r²SCAN predicts that Ba$_{8}$Sr$_{7}$RuO$_{2}$(O$_{2}$)$_{15}$ [P1] has an atomic volume of 16 Å³/atom.
r²SCAN gives tetragonal pentavanadium trisilicide an atomic volume of 13 Å³/atom. Experimentally, it has a volume of 13.21 Å³/atom (diffraction).